At the HSE06 level, CdMnS2 (Cm) (-2.4% uniaxial strain along [010]) shows a largest spin moment on one atom of 4.404 μB.
According to PBEsol, YCrO3 (Pnma) (+1.2% shear strain between [100] and [001]) (remark: not the ground state) has a largest spin moment on one atom of 2.319 μB, an energy relative to the unstrained cell of 0.571 meV/atom and a shear stress of 1.424 GPa. Measurements on unstrained YCrO3 (orthorhombic perovskite, Pnma) find an ordered moment of 2.45 μB (for Cr, 12 K, neutron powder diffraction).
At the PBE0 level, monoclinic CdMnSe2 (#6) (+1% biaxial strain parallel to (100)) shows a largest spin moment on one atom of 4.487 μB.
At the r2SCAN level, cubic K2AgMnF6 (#225) shows a largest spin moment on one atom of 4.040 μB.
According to PBE+U, monoclinic Na3IrNi2O6 (#12) has a largest spin moment on one atom of 1.740 μB.
According to BLYP, olivine lithium ferrophosphate (remark: not the ground state) has a largest spin moment on one atom of 3.607 μB. In experiments on it, the ordered moment is 3.93 μB (olivine, single crystal, for Fe, 10 K, single-crystal neutron diffraction).
According to HSEsol, cubic Na2OsBr6 (#225) has a largest spin moment on one atom of 1.264 μB.
According to PBE, orthorhombic TiCrP4 (#58) has a largest spin moment on one atom of 1.090 μB.
At the PBEsol level, cubic CoFe2O4 (cobalt ferrite) (#227) shows a largest spin moment on one atom of 1.596 μB.
At the PBE+U level, monoclinic BaSrV3O9 (#9) shows a largest spin moment on one atom of 1.030 μB.
At the r2SCAN level, cubic MnSe2 (manganese diselenide) (#205) shows a largest spin moment on one atom of 4.453 μB. In the lab, MnSe2 (pyrite, Pa-3) shows an ordered moment of 5 μB (for Mn).
At the HSE06 level, rhombohedral vanadium trioxide (+2% axial strain in the [1-100] direction) shows a largest spin moment on one atom of 1.475 μB. When unstrained V2O3 (R-3c) is measured, the ordered moment is 1.2 μB (for V).
According to PBE+U, monoclinic LuCr3Fe4O12 (#12) has a largest spin moment on one atom of 4.260 μB.
According to PBE, V4Al13Ge4 (F-43m) has a largest spin moment on one atom of 0.000 μB.
At the PBE level, cubic Li2Co3CuB (#227) shows a largest spin moment on one atom of 0.930 μB.
According to r2SCAN, tetragonal CsLiCoF4 (#123) (at 1.5 GPa) has a largest spin moment on one atom of 2.513 μB.
According to PBE+D3(BJ), NiPS3 (C2/m) has a largest spin moment on one atom of 1.079 μB. When it is measured, the ordered moment is 1.05 μB (monoclinic layered honeycomb, for Ni, quoted from earlier experiment).
According to PBE, a sheet of NiBrI (on the lattice of NiClI) has a largest spin moment on one atom of 1.290 μB.
At the r2SCAN level, cubic Na4Ni3ZnF12 (#229) shows a largest spin moment on one atom of 1.750 μB.
According to PBE+U+D3, Cu2SnGeO6 (R3) has a largest spin moment on one atom of 0.643 μB.
According to LDA, tetragonal Na2MnGeS4 (#121) has a largest spin moment on one atom of 4.558 μB.
At the r2SCAN level, Ba4Ni2Ga2O9 (Fmmm) shows a largest spin moment on one atom of 1.280 μB.
At the r2SCAN+rVV10 level, rhombohedral LaYCr2O6 (#146) (+2% axial strain in the [0001] direction) shows a largest spin moment on one atom of 2.762 μB.
At the PBEsol level, Bi2AlFeO6 (R3) shows a largest spin moment on one atom of 3.882 μB.
At the LDA level, tetragonal MnCo2O4 (#141) shows a largest spin moment on one atom of 3.300 μB.
According to PBEsol, trigonal LaCeO3 (#156) (+2.4% biaxial strain parallel to (0001)) has a largest spin moment on one atom of 0.848 μB, an energy relative to the unstrained cell of 11.43 meV/atom and a mean in-plane stress, positive in tension of 5.010 GPa.
At the HSE06 level, trigonal CdMnTe2 (#156) (remark: not the ground state) shows a largest spin moment on one atom of 4.527 μB.
According to PBE+U, MgMnS2 (Cm) (remark: not the ground state) has a largest spin moment on one atom of 4.448 μB.
According to rev-vdW-DF2, tetragonal Mn2PCl (#99) has a largest spin moment on one atom of 3.338 μB.
According to r2SCAN, orthorhombic RbCeOSe (#25) has a largest spin moment on one atom of 0.859 μB.
At the PBE+U level, triclinic Li3Ni4SnO8 (#2) shows a largest spin moment on one atom of 1.760 μB.
At the r2SCAN level, La3Cr5SiO14 (P3) shows a largest spin moment on one atom of 2.890 μB.